formula & space group & case & lab value & functional & result \\
\hline
BaGe2 & Pnma & temperature: 600, bands: hse06, carriers: holes, doping: 19 & - & strained cells' stresses (r2SCAN+rVV10) & longitudinal (P-wave) modulus fed into AMSET 63 GPa \\
RhNiB & C2/m, No. 12 & - & - & r2SCAN, with independent particles & k (film, λ = 365 nm) 2.39; optical constant n of the film at a wavelength of 365 nm 2.56 \\
ZrTi2O6 & P1 & - & - & r²SCAN & magnetic moment per atom 0.00 μ_B/atom \\
In2Se3 & Cc, No. 9 & temperature: 600, bands: hse06, carriers: holes, doping: 19 & - & perturbation theory (r2SCAN) & electronic relative permittivity εel provided to AMSET 7.0 \\
Al2Hf3 & P42/mnm, No. 136 & (201) slab & - & r²SCAN & specific surface energy 2.15 J m-2 \\
HgCs3I5 & Pbca, No. 61 & - & - & r2SCAN+rVV10 & static relative permittivity 6.6 \\
Hf3SnO8 & P2 & - & - & r²SCAN & maximum acousto-optic figure of merit M2 for longitudinal waves 1.69 10⁻¹⁵ s³/kg; Brillouin figure (n⁷p²/ρv)_max 11.6 10⁻⁹ m² s/kg; pressure dependence of the mean index of refraction d⟨n⟩/dP -0.26 10⁻³ per GPa; highest photoelastic stress coefficient 9.80 per TPa \\
SrLi2SiO4 & P3121, No. 152 & temperature: 900, bands: hse06, doping: 19 & - & r2SCAN's bands fitted to HSE06's (with spin-orbit coupling) & HSE06+SOC band gap of the bands used (negative for band overlap) 6.47 eV \\
Ni5Na4O10 & P-1, No. 2 & - & - & Boltzmann equation in r2SCAN+U & proportion of κ_lat carried by intermode tunnelling at 300 K calculated with r2SCAN+U 6.03 %; mode-averaged phonon linewidth normalized by frequency at 300 K in r2SCAN with a Hubbard U correction 1.3 % \\
CuAu-ordered Ga0.5Al0.5As & P-4m2, No. 115 & (112) slab & - & r²SCAN & specific surface energy 0.79 J m-2 \\
SbTe & P-3m1, No. 164 & - & - & r²SCAN & current spin polarization P (majority minus minority) 0.00 %; minimum plasma frequency over all directions 0.29 eV; free-carrier plasma frequency along the direction where it is highest 0.52 eV; product of bulk resistivity and mean free path along the most favourable axis 818.6 10⁻¹⁶ Ω m²; r.m.s. velocity on the Fermi surface 4.01 10⁵ m/s; plasma frequency along the a axis 0.52 eV \\
Li3As & P63/mmc, No. 194 & - & - & phonons at Γ and the response to a field (r2SCAN+rVV10) & total (electronic + ionic) dielectric constant passed to AMSET 11.1; effective polar-optical-phonon (POP) energy 41 meV \\
BiInTa2O8 & P-1 & - & - & r2SCAN+rVV10 & atomic volume 12.6 Å^3/atom \\
BaCu2Se2 & Pnma & - & band gap = 1.63 eV (diffuse reflectance) & HSE06+D3 & computed Eg 1.70 eV \\
CdAl4As4S & P1 & - & - & r²SCAN & ΔEf -0.65 eV atom⁻¹ \\
Zr3Hf2N4 & C2/m, No. 12 & - & - & HSE06, intrinsic part, bands filled at 300 K & spin Hall conductivity (HSE06) -366 ħ/e S/cm; HSE06 intrinsic SHC for a spin current polarized along its flow direction 191 ħ/e S/cm \\
GaRh3Zr3 & Cmcm, No. 63 & - & - & r²SCAN & calculated density 8.60 g/cm³; formation energy with respect to competing phases 82 meV per atom; energy of cohesion 5.98 eV atom⁻¹; N(EF) 0.65 per eV per atom \\
B2 NiAl & Pm-3m & - & density = 5.96 g/cm³ (B2) & r²SCAN & calculated density 6.08 g/cm³; formation energy with respect to competing phases -56 meV per atom; energy of cohesion 4.79 eV atom⁻¹; N(EF) 0.40 per eV per atom \\
alpha-Ni2P2O7 & P21/c & - & - & r2SCAN+U & computed Eg 3.73 eV \\
sulvanite-type VCu3Te4 & P-43m, No. 215 & - & - & AMSET without the carriers' screening of phonons (r2SCAN's bands fitted to HSE06's, with spin-orbit coupling) & electron mobility at 600 K (AMSET) 34 cm2/V·s; (S²σ)_max (n-type, T = 600 K, AMSET) 55.4 μW/(cm K²); thermoelectric power from AMSET for 10¹⁹ electrons/cm³ at 600 K -531 μV K⁻¹; peak n-type ZT at 600 K with an assumed lattice thermal conductivity 1.60; AMSET electron mobility along the second-best axis at 600 K 34 cm2/V·s; polar optical phonon scattering rate of electrons in the pure crystal at 600 K 35.1 per ps \\
MnFe3Al4 & P4/mmm & - & - & r2SCAN+DMFT at 600 K with a fixed double counting & resistivity change with the assumed scattering rate scaled by 0.1 15 %; paramagnetic PF (DMFT, 600 K) 0.1 μW/(cm K²); electronic contribution to the thermal conductivity of the paramagnetic phase at 600 K (DMFT) 13.7 W/mK \\
sodalite-type Al6Sr4O12S & - & - & - & r²SCAN & bulk modulus 89 GPa \\
Sc5TeSe5 & C2/m, No. 12 & (20-1) slab & - & r²SCAN & specific surface energy 0.48 J m-2 \\
Ti4GaC2 & Cmcm & - & - & GGA-PBEsol & phonon-limited electrical resistivity at 300 K in the lowest-resistivity direction 19.35 uOhm cm; maximum-to-minimum directional resistivity ratio 2.13; resistivity due to phonon scattering at 77 K, calculated with Ziman's formula 2.41 uOhm cm; temperature coefficient of resistivity (TCR) due to electron-phonon scattering at 300 K 0.440 % per K; electron momentum relaxation time at 300 K (Drude model) 14.2 fs; unscreened plasma energy ħω_p calculated with the PBEsol functional 3.40 eV \\
AlCu2La2 & Immm, No. 71 & (011) slab & - & r²SCAN & specific surface energy 0.88 J m-2 \\
chalcopyrite AgAlSe2 & I-42d & - & - & HSE & minimum vertical separation between the two lowest conduction bands near the CBM (HSE06, up to 5 eV) 0.95 eV \\
In5ZnZr6 & Cmmm, No. 65 & - & - & r²SCAN & phonon-limited resistivity at 300 K along the most conductive direction (r2SCAN, with any spin-orbit correction) 16.95 uOhm cm \\
Sc2HgN & Cmcm & - & - & r²SCAN & r²SCAN fraction of the positive part of CTE(300 K) compensated by modes with γi < 0 0.00 %; orientationally averaged coefficient of linear thermal expansion αL at 300 K from fully quasiharmonic r²SCAN calculations 11.4 ppm/K \\
InRb2Ge4As7 & Cm, No. 8 & - & - & r2SCAN+rVV10 & bulk modulus 23 GPa \\
InAuY & P-62m, No. 189 & - & - & Meep, on r2SCAN & dense-line contrast of the mask 94.6 %; two-pitch best-focus delta of the mask 9.3 nm \\
Al2SbP & P-4m2 & temperature: 300, grain: 20 & - & Boltzmann equation in r2SCAN & direction-averaged lattice contribution to the thermal conductivity at 300 K from Boltzmann transport theory at the r2SCAN level 44.36 W/mK; r2SCAN BTE phonon thermal conductivity κph in the direction of poorest heat conduction at 300 K 33.52 W/mK; anisotropy factor κ_lat(max)/κ_lat(min) at T = 300 K from the BTE with the r2SCAN meta-GGA 1.48; average phonon linewidth-to-frequency ratio at 300 K from the Boltzmann transport equation with r2SCAN 0.35 %; proportion of κL due to wave-like phonon tunnelling at 300 K (Boltzmann equation, r2SCAN) 0.08 %; r²SCAN κl,avg at T = 300 K and grain size d = 20 nm 6.27 W/mK \\
PbSb2Te4 & R-3m & temperature: 600, bands: hse06, carriers: holes, doping: 19 & - & strained cells' stresses (r2SCAN+rVV10) & longitudinal (P-wave) modulus fed into AMSET 62 GPa \\